* Co2NiPt (P3m1, no. 156): PW91 net moment 1.1 μB/atom
* SrCa3Mn4O12 (Pm): PBE+U net moment 0.6 μB/atom
* VCo6Ge3Si3 (P6mm): GGA-PBE net moment 0.1 μB/atom
* spinel iron chromium sulfide: GGA-PBEsol (remark: not the ground state) net moment 1.4 μB/atom; vs observed: saturation moment per atom 0.214 μB (spinel)
* As2Co2La (I4/mmm, no. 139), -1.5% biaxial strain in the (001) plane: GGA-PBEsol net moment 0.3 μB/atom; vs observed: As2Co2La (I4/mmm): net moment 0.176 μB/atom (with 1.98 Co atoms per formula unit, at 10 K, from the magnetisation in a field, on a polycrystal)
* Heusler GeMnNi2 (Fm-3m, no. 225), +3% uniaxial strain along [001]: GGA-PBE net moment 0.9 μB/atom
* NbFe3 (Fm-3m), on the lattice of NbW3: GGA-PBE net moment 1.5 μB/atom
* hexagonal Gd2O3 (P-3m1): GGA-PBE net moment 2.8 μB/atom